Computed values

Mg6Zr3Sc5 (Amm2), Amm2 order with 25% unlike pairs; GGA-PBEsol; V/N 23 A^3/atom
monoclinic W8NbTa2 (C2/m), at p = 6 GPa; r²SCAN; V/N 16 A^3/atom
triclinic Zn3Hg2Se2STe2 (P1), ordered P1 structure with 54% unlike-atom pairs; GGA-PBEsol; V/N 26 A^3/atom
triclinic C7H6FN3O4S2 (P1); r2SCAN+D3(BJ) (remark: doubtful: the cell isn't fully relaxed); V/N 11 A^3/atom
monoclinic Sn2ZnNa6 (C2/m); GGA-PBEsol; V/N 28 A^3/atom; vs experiment: volume 28.26 Å³/atom (293 K, diffraction)
Zr2NbW8 (C2/m), at 6 GPa; optPBE-vdW; V/N 17 A^3/atom
trigonal Eu2GeN2O2 (P-3m1); SevenNet-0 (machine-learned potential); V/N 17 A^3/atom
tetragonal InAuS2 (P42/m), +1% equibiaxial strain in (001); r²SCAN (remark: doubtful: it relaxed to a cell whose proportions differ from the given one's by over 8%); V/N 30 A^3/atom
Li2Ti7Nb6O30 (P3), -1.5% uniaxial strain along [1-100]; HSE; V/N 12 A^3/atom
trigonal VTiHfTe6 (P3m1), -0.8% equibiaxial strain in (0001); r2SCAN+D3(BJ); V/N 27 A^3/atom
triclinic C18H10Cl2O2S2 (P-1), at p = 8 GPa; r2SCAN+D3(BJ); V/N 9 A^3/atom; vs experiment: C18H10Cl2O2S2 (P-1) at ambient pressure: volume 11.20 Å³/atom (130 K, diffraction)
monoclinic Sn2CuAg2 (C2/m); GGA-PBEsol; V/N 19 A^3/atom